DFT results

| formula | space group | system | lab value | method | volume per atom [Å³ per atom] |
|---|---|---|---|---|---|
| Zr3RuAl3Sn2 | P-62m | - | - | rev-vdW-DF2 | 19.4 |
| HfFeIrZn | F-43m | - | - | DFT (r2SCAN) | 15.1 |
| LiAl3 | Cmmm | - | - | DFT-PBEsol | 16.2 |
| trigonal Sb<sub>2</sub>Sc<sub>3</sub>Se | P-3m1 | - | - | SCAN | 23.6 |
| orthorhombic MoNb<sub>5</sub> | Cmmm | - | - | r2SCAN+D3(BJ)-ATM | 17.4 |
| trigonal O<sub>2</sub>Sc<sub>2</sub>Se | P-3m1 | -2% strain applied along the [0001] axis | - | LC-ωPBE | 14.1 |
| In3GaSb4 | Amm2 | - | - | PET-MAD-S 1.6+D3(BJ) (machine-learned potential) | 32.9 |
| tetragonal In<sub>2</sub>PtRh | P4/mmm | - | - | vdW-DF3-opt1 | 16.9 |
| monoclinic PbS<sub>3</sub>Sn | C2/m | - | - | hybrid DFT (HSE06) | 26.1 |
| tetragonal Ru<sub>2</sub>VZn | P4/mmm | - | - | SCAN | 13.1 |
| tetragonal CuNiSi<sub>2</sub>Zr | I-4m2 | -1.2% strain applied along the [100] axis | - | HISS | 13.6 |
| MgAgAs-type AuScSn | - | P = 4 GPa | AuScSn (F-43m) at ambient pressure: volume 22.04 Å³/atom (diffraction) | AM05 | 21.2 |
| orthorhombic GeLaNi<sub>4</sub> | Cmmm | - | - | DFT (r2SCAN) | 14.5 |
| tetragonal Co<sub>2</sub>NZn<sub>2</sub> | P4/mmm | - | - | vdW-DF2 | 12.5 |
| Ni9CdIn2 | P-3m1 | - | - | DFT (r2SCAN) | 12.6 |
| rhombohedral NiO<sub>3</sub>Si | R-3 | -1.5% strain applied along the [0001] axis | - | rigid-ion Morse (force field) | 9.0 |
| orthorhombic AgLa<sub>2</sub>PtZn<sub>4</sub> | Amm2 | - | - | BLYP | 22.1 |
| hexagonal BaHMgP | P6<sub>3</sub>mc | (0001) plane strained biaxially by -3% | - | r2SCAN+D3(BJ) | 21.8 |
| CrB-type YGe | Cmcm | -1.6% biaxial strain in the (001) plane | - | DFT-PBEsol | 21.5 |
| rhombohedral HgO<sub>3</sub>Pb | R3c | - | - | DFT (LDA) | 13.8 |
| tetragonal Hf<sub>5</sub>Pt<sub>3</sub> | P-4m2 | +3% strain applied along the [001] axis | - | DFT (LDA) | 18.0 |
| 1T-HfS<sub>2</sub> | - | P = 1 GPa | - | DFT (LDA) | 20.2 |
| hexagonal AlC<sub>2</sub>Hf<sub>4</sub>Se | P-6m2 | - | - | DFT (r2SCAN) | 16.2 |
| LiNbO3-type MgTiO3 | R3c | - | MgTiO3 (R-3): volume 10.25 Å³/atom (diffraction) | PET-OMat-S (machine-learned potential) | 10.5 |